Calculated properties

According to MS2, an isolated sheet of VFeSe2Te2 (at the lattice parameters of FeVS2Te2) (remark: doubtful) has a D(E) averaged from about 0.2 eV below to about 0.2 eV above E_F of 0.249 states/eV per atom.

At the DFT (PBE) level, InPd5As [#123] (-1% isotropic strain within the (001) plane) shows an atomic volume of 16.4 Å3/atom.

According to GW (G₀W₀@PBE), Bi2Te2S [#166] (-0.8% isotropic strain within the (0001) plane) has a calculated E_g^dir of 0.411 eV. In the lab, unstrained Bi2Te2S (R-3m) shows a band gap of 0.22 eV (polycrystal, from the Seebeck coefficient against temperature).

At the DFT (PBEsol) level, W2NbTa [#10] (-2% isotropic strain within the (001) plane) shows a distance from W to its farthest first-shell neighbor of 2.847 angstrom and a relative change in the (001) interplanar spacing of 2.572 %.

According to DFT (PBE), WTaN2 [#25] (-0.75% isotropic strain within the (001) plane) has an atomic volume of 10.5 Å3/atom.

At the GW (G₀W₀@PBEsol) level, zinc-blende boron phosphide [#216] ([110] axis strained uniaxially by -2%) shows a calculated E_g^dir of 3.961 eV. Experiment gives BP (F-43m) a smallest direct gap of 4.25 eV (film, photo- and electroreflectance).

According to WC, SnPbAs2 [#187] (at the lattice parameters of PbSnSb2) has an avg. Fermi velocity v_F of 5.676 10⁵ m/s.

At the HSE06@PBE level, InGaO3 [R3c] (on the lattice of BiGaO3) shows a calculated band gap E_g of 2.64 eV. As measured, unstrained InGaO3 (β-Ga2O3 type, C2/m) has a band gap of 3.3 eV (approximate).

According to DFT (r2SCAN), Ba2SbTaO6 [P4/mmm] has an atomic volume of 15.1 Å3/atom.

At the DFT (r2SCAN) level, CaCdMg2O4 [#8] shows an avg. NN distance at the O site (4 neighbors) of 2.110 angstrom.

According to PBE+D3(BJ), NbW2MoSe8 [Pmm2] (+1.5% uniaxial strain along [001]) has a distance from Se to its farthest first-shell neighbor of 2.594 angstrom and an avg. transverse strain ε_T of -0.282 %.

At the LAK level, Ti2CN [#65] (+3% [100]/[010] shear strain) shows a D(E) averaged from about 0.4 eV below to about 0.4 eV above E_F of 0.291 states/eV per atom.